With r2SCAN, we obtain for MgCd2HgSSe3 [Pm, monoclinic] a reciprocal of the direction-averaged inverse hole effective mass of 0.280 m_0, a highest phonon frequency at q = 0 for the cell used in the calculation of 313.4 cm^-1 and a ΔE_mix vs. Amm2 Cd3HgSSe3 and Amm2 Mg3HgSSe3 of 1.045 meV/atom.

With r2SCAN, we obtain for Mg4ZnCd3In4 [P-43m, cubic] (remark: without LO-TO splitting) a maximum zone-center phonon frequency (no LO-TO splitting) of 205 cm^-1.

Calculations on HgCl2 [P3m1] with DD-r2SCANH yield a theoretical direct band gap of 4.331 eV. As measured, HgCl2 (Pnma) has an optical gap of 4.45 eV (300 K, optical absorption edge).

With PBEsol, we obtain for GdPdZn2Al [Imm2, orthorhombic] a magnetization M of 1.42 μB/atom.

With HSE06, we obtain for AgV2Ga4 [I4/mmm] (remark: doubtful: the cell is unstable against strain in DFT) a C11 of 124.1 GPa, a C12 of 156.2 GPa, a C13 of 64.65 GPa, a C33 of 220.8 GPa and a C44 of 34.67 GPa.

Calculations on CsAuF6 [R-3m, rhombohedral] (+1% biaxial strain in the (0001) plane) with r2SCAN yield a volume of 18.9 Å³/atom.

With PET-OMat-S (machine-learned potential), we obtain for InS [Pnnm, orthorhombic] (+0.5% biaxial strain in the (100) plane) a volume of 26.6 Å³/atom. In experiments on unstrained InS (Pnnm), the volume is 23.29 Å³/atom (diffraction).

With r2SCAN+D3(BJ)-ATM, we obtain for MgAl2Se4 [I-42m, tetragonal] a theoretical bandgap of 2.75 eV.

With PBEsol, we obtain for NaIn3Sb2Te2 [P-4m2] a lowest optical phonon frequency at Γ (imaginary shown as negative) of 24.78 cm^-1.

With PBEsol, we obtain for Ag2CuAsO4 [P1, triclinic] a lattice parameter a of 4.993 Å, a b of 5.000 Å, a cell parameter along the c axis of 5.227 Å, a mass per unit volume of 6.585 g/cm3 and a ⟨dNN⟩ of 1.895 Å.

Calculations on Sn2GeSSe5 [P3m1, trigonal] (+3.6% shear strain between [11-20] and [1-100]) with r2SCAN50 yield a theoretical bandgap of 2.48 eV.

Calculations on In2GaAs2Sb [P3m1, trigonal] (+1.6% uniaxial strain along [0001]) with r2SCAN+SOC yield a strain energy of 2.203 meV/atom and a uniaxial tensile stress (negative in compression) of 1.534 GPa.

With PET-OMat-S (machine-learned potential), we obtain for ordered Cs0.5Li0.5I [P4/nmm, tetragonal] (+3% uniaxial strain along [001]) a strain energy of 2.099 meV/atom and a uniaxial tensile stress (negative in compression) of 0.479 GPa.

With r2SCAN, we obtain for Ca2AuGa [Fm-3m, cubic] a volume of 23.9 Å³/atom.

Calculations on WMo2 [P4/nmm, tetragonal] (on the lattice of TaMo2) with PBEsol yield a room-temperature resistivity of 7.0 micro-ohm cm.

With r2SCAN, we obtain for GaTaO4 [F-43m, cubic] a theoretical direct band gap of 5.435 eV.